1. rock-salt EuTe: BLYP lattice constant a 6.709 Å; vs measured: a = 6.57 Å (rock-salt)
2. NdB6 (space group Pm-3m): HSE06 hybrid DFT lattice constant a 4.120 Å; vs measured: a = 4.126 Å (CaB6 type, single crystal, X-ray diffraction)
3. Na2Ga2GeS6 (space group Fdd2): r²SCAN+rVV10 lattice constant a 12.592 Å, lattice constant b 22.459 Å, c-axis lattice parameter 7.210 Å; vs measured: a = 12.405, b = 22.73, c = 7.274 Å (single crystal, 293 K, single-crystal X-ray diffraction, on the paper's own axes)
4. rock-salt NaBr (space group Fm-3m): rev-vdW-DF2 lattice constant a 5.952 Å; vs measured: a = 5.94 Å (NaCl structure, x-ray diffraction)
5. Hf3Si2 (space group P4/mbm): BEEF-vdW lattice constant a 7.020 Å, c-axis lattice parameter 3.664 Å; vs measured: a = 6.988, c = 3.675 Å (X-ray diffraction)
6. spinel Ni3S4: rVV10 lattice constant a 9.548 Å; vs measured: a = 9.46 Å (cubic)
7. SrHI3O9 (space group P2_1/c): HSE06 hybrid DFT lattice constant a 7.119 Å, lattice constant b 16.345 Å, c-axis lattice parameter 7.451 Å, lattice parameter β 92.61 °
8. Bi2Hg3S2Cl8 (space group C2/m): DFT-LDA lattice constant a 12.809 Å, lattice constant b 7.330 Å, c-axis lattice parameter 9.083 Å, lattice parameter β 118.15 °; vs measured: a = 12.938, b = 7.383, c = 9.261 Å (on the paper's own axes)
9. FeGe2 (space group I4/mcm): HSE06 hybrid DFT lattice constant a 5.997 Å, c-axis lattice parameter 4.956 Å; vs measured: a = 5.906, c = 4.95 Å (CuAl2 type)
10. Mn2SiO4 (space group Pnma): SCAN lattice constant a 10.500 Å, lattice constant b 6.239 Å, c-axis lattice parameter 4.880 Å; vs measured: a = 10.6, b = 6.258, c = 4.903 Å (diffraction, on the paper's own axes)
11. GaY (space group Cmcm): r2SCAN meta-GGA lattice constant a 4.322 Å, lattice constant b 10.867 Å, c-axis lattice parameter 4.069 Å; vs measured: a = 4.302, b = 10.86, c = 4.073 Å (on the paper's own axes)
12. Pb2O3 (space group P2_1/c): r²SCAN+D3 lattice constant a 7.565 Å, lattice constant b 5.652 Å, c-axis lattice parameter 7.834 Å, lattice parameter β 113.10 °
13. mixed-valence perovskite AuCsCl3: DFT (PBEsol) lattice constant a 7.331 Å, c-axis lattice parameter 10.842 Å; vs measured: a = 7.49, c = 10.87 Å (tetragonal perovskite superlattice)
14. MoBr3 (space group Pmmn): rVV10 lattice constant a 6.137 Å, lattice constant b 11.397 Å, c-axis lattice parameter 6.585 Å; vs measured: a = 6.077, b = 11.442, c = 6.605 Å (298 K, diffraction, on the paper's own axes)
15. full-Heusler GaVMn2: RPBE lattice constant a 5.869 Å; vs measured: a = 5.914 Å (polycrystal, powder XRD)
16. D019 Al3La: optB86b-vdW lattice constant a 6.666 Å, c-axis lattice parameter 4.597 Å; vs measured: a = 6.667, c = 4.616 Å (Ni3Sn type, X-ray powder diffraction)
17. L10 PtMn: AM05 lattice constant a 2.747 Å, c-axis lattice parameter 3.679 Å; vs measured: a = 2.827, c = 3.669 Å (diffraction)
18. Cs2CdGe3S8 (space group P212121): vdW-DF2 lattice constant a 7.663 Å, lattice constant b 12.826 Å, c-axis lattice parameter 17.808 Å; vs measured: a = 7.419, b = 12.51, c = 17.084 Å (293 K, diffraction, on the paper's own axes)
19. Sn3NaK3Se8 (space group P4/nbm): HSE06+D3 lattice constant a 7.937 Å, c-axis lattice parameter 13.524 Å
20. CaZn2N2 (space group P-3m1): optB86b-vdW lattice constant a 3.446 Å, c-axis lattice parameter 5.979 Å; vs measured: a = 3.464, c = 6.01 Å (powder X-ray diffraction)
21. C15 Pt2Pr: HSE06+D3 lattice constant a 7.650 Å; vs measured: a = 7.709 Å
22. ThCr2Si2-type Pd2BaAs2 (space group I4/mmm): vdW-DF2 lattice constant a 4.716 Å, c-axis lattice parameter 10.900 Å; vs measured: a = 4.489, c = 10.322 Å (ThCr2Si2-type tetragonal, single crystal, 300 K, powder X-ray diffraction)
23. Ba2RbP5O15 (space group Pc): HSE06 hybrid DFT lattice constant a 8.763 Å, lattice constant b 7.391 Å, c-axis lattice parameter 14.050 Å, lattice parameter β 128.54 °
24. filled skutterudite Ru4CeP12: AM05 lattice constant a 7.990 Å; vs measured: a = 8.038 Å (filled skutterudite)